- orthorhombic Cl2 Lu1 S2 Sc1 (space group Pmm2): HSE06+D3 volume 25.1 Å³/atom
- cubic Ir1 Sb1 Te1 (space group P2₁3): LDA+U volume 21.6 Å³/atom
- trigonal Ca2 Te3 Zn1 (space group P-3m1): DFT-PBEsol volume 28.3 Å³/atom
- tetragonal S2 Te3 Zn5 (space group I-4m2): LAK volume 25.9 Å³/atom
- Pd2Cu3 (space group C2/m): r2SCAN+rVV10 volume 12.8 Å³/atom
- Pb4HgS5 (space group I4): DFT-r2SCAN volume 25.8 Å³/atom
- In3SbS2 (space group Fmmm): DFT-HSE06 volume 24.5 Å³/atom
- Mo2P3 (space group P-6m2), +0.75% biaxial strain in the (0001) plane: revTPSS volume 15.5 Å³/atom
- Ba2Bi3 (space group Immm), -1% biaxial strain in the (001) plane: MACE-MPA-0 (machine-learned potential) volume 39.1 Å³/atom; vs experiment: unstrained Ba2Bi3 (Immm): volume = 38.43 Å³/atom (293 K, diffraction)
- trigonal Pt2 S2 Se4 Ti1 (space group P3m1), at p = 4 GPa: BEEF-vdW volume 20.1 Å³/atom
- hexagonal Ga2 Se1 Te1 (space group P-6m2), uniaxial strain ∥ [11-20]: +2.4%: r2SCAN+D3(BJ) volume 27.7 Å³/atom
- monoclinic P1 S1 (space group C2/c), at p = 3 GPa: HSE06+D3 volume 20.1 Å³/atom; vs experiment: P1 S1 (C2/c) at ambient pressure: volume = 23.57 Å³/atom (diffraction)
- 3R-MoSe2 (space group R3m), +2.4% biaxial strain in the (0001) plane: rev-vdW-DF2 volume 21.2 Å³/atom
- Li5InO4 (space group P2/m): DFT-PBEsol volume 9.1 Å³/atom
- trigonal C1 Ge3 (space group P3m1): DFT (LDA) volume 16.9 Å³/atom
- WRu5Al4 (space group P4/mmm): BLYP volume 14.6 Å³/atom
- C5Si3 (space group Pm): MACE-MPA-0 (machine-learned potential) volume 9.4 Å³/atom
- monoclinic Re4 S5 Se3 (space group Cm): r2SCAN+D3(BJ)-ATM volume 19.1 Å³/atom
- K2NaI2Br (space group Immm): DFT-PBEsol volume 37.4 Å³/atom
- cubic Ir7 Ti1 (space group Fm-3m), -2% (001) biaxial strain: HISS+SOC volume 13.6 Å³/atom
- tetragonal Ir1 Mo2 (space group I4/mmm): r2SCAN+SOC volume 15.2 Å³/atom
- orthorhombic Ge1 Ti1 Zr1 (space group Pmm2): DFT-PBEsol volume 17.8 Å³/atom
- orthorhombic Ga1 Mg1 Ni1 (space group Amm2): r2SCAN+rVV10 volume 16.1 Å³/atom
- monoclinic Cd1 Ga4 O8 Zn1 (space group C2/m): DFT-HSE06 volume 10.8 Å³/atom